Simulation summary

According to GGA-PBEsol, Hf₂FeN₂ [I4/mmm, #139] has an atomic volume of 11.3 A^3/atom.
According to r²SCAN, CoB₂O₄ (cobalt metaborate) [C2/c, #15] (remark: not the ground state) has an a of 9.365 Å, a b of 5.505 Å, a c of 4.387 Å and a conventional unit cell angle β of 107.5 °. Experimentally, CoB2O4 (C2/c) has a = 9.346, b = 5.62, c = 4.433 Å (on the paper's own axes).
According to GGA-PBEsol, the (110) facet of TiRh₈ [I4/mmm, #139] (thickness t = 17.1 Å) has a density of states within about 0.2 eV of the Fermi energy of 1.362 states/eV per atom.
According to HSE06, a (110) thin film of LaIn (approx. thickness 14 Å, Cd instead of the outermost In) has a vacuum work function of 3.10 eV.
According to HSE06, the (112̄0) facet of RbLi₂YCl₆ [R3̄, #148] (thickness t = 13.0 Å) has a surface energy of 0.19 J/m^2.
According to LDA, Sr substituting for Ca in CaNi3Si2 [P6/mmm] (1 in 6) (remark: doubtful: it includes the strain energy of another functional's geometry) has a substitution energy of 0.68 eV.
According to MACE-MPA-0 (machine-learned potential), a Mo_Fe center in Nb₂V₃Fe [R3̄m, #166] (1-in-4 replacement) has a substitution energy of 0.18 eV.
At the MS-B86bl level, a neutral Sc_Rh center (site 2 of 2) in Sc₄FeRh₃ [I4/mmm, #139] (supercell of 32 atoms) (remark: doubtful: the average over energy may be far from the value at the Fermi level itself, and can even change the other way) shows a density of states within about 0.4 eV of the Fermi energy of 0.412 states/eV per atom.
According to GGA-PBEsol, the (101) facet of MgCeSn₂ [I4̄2m, #121] (thickness t = 13.5 Å) has a mean nearest-neighbour distance of 3.035 Å, a distance between the top and bottom atomic planes of the slab of 12.95 Å and a minimum distance between any two atoms of 2.959 Å.
According to r²SCAN, a neutral Se vacancy in a sheet of Hf3Se2 (20-atom cell) (remark: doubtful) has a vacuum work function of 3.85 eV.
According to HSE12s, a neutral Pbᵢ center in RuCoPbO₆ [P312, #149] (supercell of 27 atoms) has a net magnetic moment of the simulation cell (spin only) of 7.001 μB and a maximum local spin moment of 1.711 μB.
According to HSE06, the (101̄0) facet of SrIn₅ [P6/mmm, #191] (thickness t = 4.5 Å) (remark: doubtful: it includes the strain energy of another functional's geometry) has a surface energy of 0.56 J/m^2.
At the r²SCAN level, MoPd5CuAg [Fmm2] shows a density of states within about 0.4 eV of the Fermi energy of 0.710 states/eV per atom and a ΔH_mix relative to MoPd₅Ag₂ (I4/mmm) and MoPd₅Cu₂ (I4/mmm) of 20.47 meV atom⁻¹.
At the rVV10 level, 6R-TaSe2 [R3m] shows a density of states within about 0.4 eV of the Fermi energy of 0.579 states/eV per atom.
At the GGA-PBEsol level, Pt substituting for Zn in ZnSiO3 [Ibam] (1 in 8) shows an a of 9.711 Å, a b of 10.03 Å, a c of 5.522 Å, a ⟨d_NN⟩ (dopant site, 4-fold coordination) of 2.044 Å and a relative change in mean atomic volume of -4.012 %.
According to r²SCAN, Ca₃AlO [Pm3̄m, #221] has a Hill-averaged Poisson ratio of 0.286.